| crystal | symmetry | system | functional | remark | highest optical phonon frequency at Γ [cm^-1] | expt. |
|---|---|---|---|---|---|---|
| BaGeTeO6 | P-6c2, #188 | - | SevenNet-l3i5 (machine-learned potential) | without LO-TO splitting | 690 | - |
| Sc3SnC2 | P6_3/mmc, #194 | - | PBEsol | without LO-TO splitting | 566 | - |
| V2Cu3Ni3 | Pmmm, #47 | - | PET-OMat-S (machine-learned potential) | without LO-TO splitting | 260 | - |
| AgIn3P2Te2 | P-4m2 | - | SevenNet-l3i5 (machine-learned potential) | without LO-TO splitting | 315 | - |
| Pt8Ge | I4/mmm, #139 | - | PET-OMat-S (machine-learned potential) | without LO-TO splitting | 165 | - |
| C7H5N3S6 | P-1, #2 | - | rVV10 | without LO-TO splitting | 3114 | - |
| CsRbO2 | C2/c, #15 | - | SevenNet-l3i5 (machine-learned potential) | without LO-TO splitting | 761 | - |
| Au6NiBi | P4/mmm, #123 | - | HSE03 | without LO-TO splitting | 153 | - |
| Pt8Ag | I4/mmm | - | PBEsol | without LO-TO splitting | 189 | - |
| MgAg2SiS2Se2 | C2, #5 | - | PET-MAD-S 1.6 (machine-learned potential) | without LO-TO splitting | 481 | - |
| NiAs-type TiSb | - | - | r2SCAN | without LO-TO splitting | 240 | - |
| SnClF3 | Cmcm, #63 | 4 GPa | r2SCAN+D3(BJ) | without LO-TO splitting | 692 | - |
| Nb3Cu2Al4 | C2/m, #12 | - | PET-OMAD-S (machine-learned potential) | without LO-TO splitting | 435 | - |
| MnPdNiGa | I-4m2, #119 | - | PET-OMat-S (machine-learned potential) | without LO-TO splitting | 234 | - |
| RhPt3 | Pm-3m, #221 | (001) in-plane biaxial strain of +1.2% | r2SCAN | without LO-TO splitting | 201 | - |
| TiRhCo2 | P4/mmm | - | SevenNet-l3i5 (machine-learned potential) | without LO-TO splitting | 239 | - |
| BaLaNiSbO6 | Cm, #8 | - | CHGNet 0.3.0 (machine-learned potential) | without LO-TO splitting | 646 | - |
| Ti3MoAl2 | Cmmm | - | EAM (force field) | without LO-TO splitting | 293 | - |
| Sb4MnSe8 | R-3m, #166 | - | PET-OMat-S (machine-learned potential) | without LO-TO splitting | 209 | - |
| Y6ScInN8 | C2/m, #12 | - | SevenNet-0 (machine-learned potential) | without LO-TO splitting | 546 | - |
| Ca2CdSeO6 | Fm-3m | - | BEEF-vdW | without LO-TO splitting | 747 | - |
| Ge4Sn2S3Se3 | Cm, #8 | - | PBEsol | without LO-TO splitting | 268 | - |
| ScTiCoZn | P4mm, #99 | - | MACE-MPA-0 (machine-learned potential) | without LO-TO splitting | 212 | - |
| Y3Fe5O12 garnet | - | - | SevenNet-0 (machine-learned potential) | without LO-TO splitting | 712 | highest zone-centre phonon 739 cm⁻¹ (single crystal, polarised Raman scattering) |
| Mn3SnN | Cmcm, #63 | - | PBEsol | without LO-TO splitting | 556 | - |
| rock-salt TlCl | - | (110) in-plane biaxial strain of -1% | GAM | without LO-TO splitting | 72 | unstrained TlCl (Pm-3m): zone-centre TO phonon 63.7 cm⁻¹ (table mostly at 300 K) |
| Hf4MnPd3 | P4/mmm | - | PBEsol | without LO-TO splitting | 226 | - |
| AgCu2AlTe4 | I-42m, #121 | - | PBEsol | without LO-TO splitting | 304 | - |
| In2Ga5P5Sb2 | R3m, #160 | - | SevenNet-0 (machine-learned potential) | without LO-TO splitting | 345 | - |
| PbCrF6 | I4/m, #87 | - | PBEsol | without LO-TO splitting | 602 | - |
| PdPt2BiTe | P2_1/m, #11 | - | PET-OMat-S (machine-learned potential) | doubtful: it relaxed to a cell whose proportions differ from the given one's by over 8%; without LO-TO splitting | 167 | - |
| U2Fe3Al | P6_3/mmc, #194 | - | SevenNet-0 (machine-learned potential) | doubtful: it relaxed to a cell whose proportions differ from the given one's by over 8%; without LO-TO splitting | 338 | - |